{"formula": "HfZrTi2Sb2", "sg": "I4mm", "xc": "DFT (r2SCAN)", "volume [Å³ per atom]": 20.4}
{"formula": "V7Mo", "sg": "R-3m", "xc": "DFT (r2SCAN)", "volume [Å³ per atom]": 13.6}
{"formula": "Li6Cd3Tl", "sg": "P21/m", "xc": "DFT (r2SCAN)", "volume [Å³ per atom]": 18.2}
{"formula": "Cs12S3I5", "sg": "P-62m", "xc": "r2SCAN+rVV10", "volume [Å³ per atom]": 54.9}
{"formula": "Rh2Ag", "sg": "P-3m1", "xc": "DFT (r2SCAN)", "volume [Å³ per atom]": 14.8}
{"formula": "CrB-type VB", "sg": "Cmcm", "xc": "DFT (PBEsol)", "volume [Å³ per atom]": 8.8, "expt.": "volume = 9.16 Å³/atom (295 K, diffraction)"}
{"formula": "Sc2TlC", "sg": "P63/mmc", "xc": "r2SCAN+rVV10", "volume [Å³ per atom]": 18.4}
{"formula": "MnNi5", "sg": "C2/m", "xc": "DFT (r2SCAN)", "volume [Å³ per atom]": 11.0}